[DFT (PBE)] MnCdGa4 (space group I4/mcm): ΔEf = 0.06 eV per atom
[HSEsol] PbSn4Te5 (space group I4/mmm), +3% biaxial strain in the (100) plane: calculated band gap = 0.18 eV
[DFT (PBE)] YGaN2 (space group I4_1/amd): mass density = 6.104 g/cm^3, average distance from each atom to its closest neighbor = 2.059 Å, a = 4.872 Å, c-axis length = 8.558 Å, average of the 6 shortest interatomic distances from the Ga site = 2.287 Å
[DFT (PBEsol)] RbAgO (space group I4/mmm), -1% biaxial strain in the (100) plane (remark: doubtful): hole effective mass (harmonic mean over directions) = 3.570 mₑ
[DFT (PBE)] ZnSiN2 (space group P3m1): atomic volume = 10.8 Å^3/atom
[PET-OMAD-S (machine-learned potential)] In2AlAsSb2 (space group Imm2): atomic volume = 30.4 Å^3/atom
[PET-OMAD-S+D3(BJ) (machine-learned potential)] TiSi3C4 (space group R3m): bulk elastic modulus = 202 GPa
[SevenNet-0+D3(BJ) (machine-learned potential)] ordered Ga0.5Al0.5As (space group P3m1) (remark: without LO-TO splitting): maximum zone-center phonon frequency (no LO-TO splitting) = 304 1/cm
[DFT (PBE)] Pt, -1.5% biaxial strain in the (001) plane: mass density = 20.93 g/cm^3, average distance from each atom to its closest neighbor = 2.763 Å, distance from platinum to the closest atom in its first coordination shell = 2.763 Å, longest Pt bond length in the first coordination shell = 2.816 Å, (001) out-of-plane strain = 2.191 %; vs measured: unstrained Pt (Fm-3m): density = 21.45 g/cm³ (pure)
[r2SCAN meta-GGA] Y2Pd2Pb (space group P4/mbm): atomic volume = 22.5 Å^3/atom; vs measured: volume = 21.95 Å³/atom (diffraction)
[r2SCAN meta-GGA] Y3GeN3O2 (space group Fmm2), -0.75% biaxial strain in the (001) plane: hole effective mass (harmonic mean over directions) = 0.960 mₑ, ΔE vs. the undeformed cell = 1.676 meV/atom, average in-plane stress (σxx + σyy)/2 (tensile > 0) = -2.587 GPa
[HSE06@PBE] ordered NaTa0.5Nb0.5O3 (space group Pmm2), at 9 GPa: calculated band gap = 3.95 eV
[r2SCAN meta-GGA] TiMoAl6 (space group P4/mmm): D(EF) = 0.236 states/eV per atom
[PET-OMat-S (machine-learned potential)] ordered Ga0.2Al0.8P0.8As0.2 (space group R3m): atomic volume = 21.4 Å^3/atom
[DFT (PBE)] Ba2MnReSb4 (space group I-4m2), -0.75% uniaxial strain along [110]: DOS near EF (about ±0.2 eV) = 0.561 states/eV per atom, spin polarization near the Fermi level = -0.72 %, maximum atom-resolved spin moment = 3.264 μB, ΔE vs. the undeformed cell = 0.467 meV/atom, stress along the uniaxial loading direction (positive for tension) = -0.589 GPa
[HSE06@PBE] CsAlO2 (space group Fd-3m): calculated minimum direct band gap = 5.969 eV